Calculated properties

compound	space group	case	method	remark	result	expt.
Cd2Zn2S3Se	No. 156	-	Stillinger-Weber (force field)	-	single-crystal elastic constant C44 36.96 GPa; Poisson's ratio (Voigt–Reuss–Hill average) 0.265; polycrystalline P-wave velocity 5.085 km s⁻¹; aggregate shear-wave velocity V_S 2.876 km s⁻¹; θ_D from the mean sound velocity 334.5 K	-
Mg4SSeTe2	P3m1	-	MACE-MPA-0 (machine-learned potential)	-	single-crystal elastic constant C44 12.77 GPa; Poisson's ratio (Voigt–Reuss–Hill average) 0.348; polycrystalline P-wave velocity 4.434 km s⁻¹; aggregate shear-wave velocity V_S 2.139 km s⁻¹; θ_D from the mean sound velocity 231.2 K	-
Ag7Mg	P-6m2	-	PET-OMat-S (machine-learned potential)	-	single-crystal elastic constant C44 22.15 GPa; Poisson's ratio (Voigt–Reuss–Hill average) 0.365; polycrystalline P-wave velocity 3.599 km s⁻¹; aggregate shear-wave velocity V_S 1.659 km s⁻¹; θ_D from the mean sound velocity 212.8 K	-
CaCdGeP2	No. 186	-	DFT-PBE	-	single-crystal elastic constant C44 20.67 GPa; Poisson's ratio (Voigt–Reuss–Hill average) 0.281; polycrystalline P-wave velocity 4.628 km s⁻¹; aggregate shear-wave velocity V_S 2.553 km s⁻¹; θ_D from the mean sound velocity 293.0 K	-
V2Nb3Ta2C7	No. 160	-	PET-OMat-S (machine-learned potential)	-	single-crystal elastic constant C44 205.2 GPa; Poisson's ratio (Voigt–Reuss–Hill average) 0.245; polycrystalline P-wave velocity 7.585 km s⁻¹; aggregate shear-wave velocity V_S 4.410 km s⁻¹; θ_D from the mean sound velocity 660.9 K	-
Zn4InAlO7	No. 194	-	SevenNet-0 (machine-learned potential)	-	single-crystal elastic constant C44 42.08 GPa	-
Ba2ZrMnO6	No. 123	-	PET-OMat-S (machine-learned potential)	-	single-crystal elastic constant C44 88.18 GPa	-
wurtzite CuCl	P63mc	-	CHGNet 0.3.0 (machine-learned potential)	-	single-crystal elastic constant C44 8.47 GPa; Poisson's ratio (Voigt–Reuss–Hill average) 0.401; polycrystalline P-wave velocity 4.207 km s⁻¹; aggregate shear-wave velocity V_S 1.711 km s⁻¹; θ_D from the mean sound velocity 213.5 K	CuCl (F-43m): Debye temperature 180 K (from elastic constants, from measured elastic constants with the piezoelectric term); CuCl (zincblende, F-43m): Poisson's ratio 0.396 (Hill average from single-crystal stiffnesses, ultrasonic pulse), longitudinal speed of sound 3.512 km/s (Hill average from single-crystal stiffnesses, ultrasonic pulse), transverse speed of sound 1.456 km/s (Hill average from single-crystal stiffnesses, ultrasonic pulse)
indium(III) nitride (InN)	-	-	rev-vdW-DF2	-	single-crystal elastic constant C44 44.39 GPa; Poisson's ratio (Voigt–Reuss–Hill average) 0.319; Vickers hardness (empirical model) 7.658 GPa; polycrystalline P-wave velocity 5.374 km s⁻¹; aggregate shear-wave velocity V_S 2.769 km s⁻¹; θ_D from the mean sound velocity 365.0 K	Vickers hardness 11.2 GPa, Debye temperature 660 K (calorimetric, fit over narrow temperature range, heat capacity Debye fit); InN (P63mc): C44 55 GPa (film, grazing-incidence inelastic x-ray scattering)
Sn2PbSeTe2	No. 156	-	PET-OMat-S (machine-learned potential)	-	single-crystal elastic constant C44 17.30 GPa; Poisson's ratio (Voigt–Reuss–Hill average) 0.297; polycrystalline P-wave velocity 2.654 km s⁻¹; aggregate shear-wave velocity V_S 1.426 km s⁻¹; θ_D from the mean sound velocity 149.0 K	-
Al3P2As	No. 119	in the Ga3P2As lattice	GFN1-xTB (tight binding)	-	single-crystal elastic constant C44 38.94 GPa; Poisson's ratio (Voigt–Reuss–Hill average) 0.239; polycrystalline P-wave velocity 5.889 km s⁻¹; aggregate shear-wave velocity V_S 3.448 km s⁻¹; θ_D from the mean sound velocity 400.6 K	-
NiIn2	No. 225	-	AM05	-	single-crystal elastic constant C44 33.54 GPa; Poisson's ratio (Voigt–Reuss–Hill average) 0.315; polycrystalline P-wave velocity 4.118 km s⁻¹; aggregate shear-wave velocity V_S 2.138 km s⁻¹; θ_D from the mean sound velocity 265.9 K	-
wurtzite mercuric telluride	No. 186	-	DFT-PBEsol	doubtful	single-crystal elastic constant C44 11.12 GPa; Poisson's ratio (Voigt–Reuss–Hill average) 0.359; polycrystalline P-wave velocity 2.732 km s⁻¹; aggregate shear-wave velocity V_S 1.281 km s⁻¹; θ_D from the mean sound velocity 131.7 K	HgTe (F-43m): Poisson's ratio 0.35 (290 K, Hill average from single-crystal stiffnesses), longitudinal speed of sound 2.76 km/s (298 K); HgTe (sphalerite, F-43m): Debye temperature 144 K (0 K)
YScGa2N4	No. 82	-	PET-OMat-S+D3(BJ) (machine-learned potential)	-	single-crystal elastic constant C44 73.79 GPa; Poisson's ratio (Voigt–Reuss–Hill average) 0.361; polycrystalline P-wave velocity 6.307 km s⁻¹; aggregate shear-wave velocity V_S 2.939 km s⁻¹; θ_D from the mean sound velocity 412.3 K	-
Ta5Ti2C6Si	No. 160	-	SevenNet-l3i5 (machine-learned potential)	-	single-crystal elastic constant C44 115.8 GPa; Poisson's ratio (Voigt–Reuss–Hill average) 0.297; polycrystalline P-wave velocity 5.965 km s⁻¹; aggregate shear-wave velocity V_S 3.207 km s⁻¹; θ_D from the mean sound velocity 468.4 K	-
TlGaTe2	R-3m	-	PET-OMAD-S (machine-learned potential)	-	single-crystal elastic constant C44 18.79 GPa; Poisson's ratio (Voigt–Reuss–Hill average) 0.353; polycrystalline P-wave velocity 2.816 km s⁻¹; aggregate shear-wave velocity V_S 1.341 km s⁻¹; θ_D from the mean sound velocity 148.0 K	TlGaTe2 (TlSe type, I4/mcm): Debye temperature 155 K
PtCu5Al2	No. 166	-	EAM (force field)	-	single-crystal elastic constant C44 26.48 GPa; Poisson's ratio (Voigt–Reuss–Hill average) 0.379; polycrystalline P-wave velocity 3.813 km s⁻¹; aggregate shear-wave velocity V_S 1.684 km s⁻¹; θ_D from the mean sound velocity 241.3 K	-
RuCoRh	No. 156	-	MACE-MPA-0 (machine-learned potential)	-	single-crystal elastic constant C44 126.7 GPa; Poisson's ratio (Voigt–Reuss–Hill average) 0.269; polycrystalline P-wave velocity 6.452 km s⁻¹; aggregate shear-wave velocity V_S 3.628 km s⁻¹; θ_D from the mean sound velocity 508.6 K	-
CdZnC2S6	No. 148	-	PET-OMat-S (machine-learned potential)	-	single-crystal elastic constant C44 10.75 GPa; Poisson's ratio (Voigt–Reuss–Hill average) 0.361; polycrystalline P-wave velocity 4.579 km s⁻¹; aggregate shear-wave velocity V_S 2.134 km s⁻¹; θ_D from the mean sound velocity 267.0 K	-
Cd4HgSe5	No. 119	-	Stillinger-Weber (force field)	-	single-crystal elastic constant C44 32.61 GPa; Poisson's ratio (Voigt–Reuss–Hill average) 0.273; polycrystalline P-wave velocity 3.817 km s⁻¹; aggregate shear-wave velocity V_S 2.132 km s⁻¹; θ_D from the mean sound velocity 233.4 K	-
MnFePtCo9	No. 156	-	PET-OMat-S (machine-learned potential)	-	single-crystal elastic constant C44 63.37 GPa; Poisson's ratio (Voigt–Reuss–Hill average) 0.275; polycrystalline P-wave velocity 5.026 km s⁻¹; aggregate shear-wave velocity V_S 2.799 km s⁻¹; θ_D from the mean sound velocity 410.5 K	-
ilmenite-type MnCoO3	-	-	SevenNet-0 (machine-learned potential)	-	single-crystal elastic constant C44 39.56 GPa; Poisson's ratio (Voigt–Reuss–Hill average) 0.339; polycrystalline P-wave velocity 6.032 km s⁻¹; aggregate shear-wave velocity V_S 2.974 km s⁻¹; θ_D from the mean sound velocity 460.9 K	-
L12 Ni3Pt	-	-	DFT-PBE	-	single-crystal elastic constant C44 123.2 GPa; maximum site-projected spin moment 0.763 μB	-
LaVO2S	No. 123	-	SevenNet-l3i5 (machine-learned potential)	-	single-crystal elastic constant C44 27.21 GPa; Poisson's ratio (Voigt–Reuss–Hill average) 0.374	-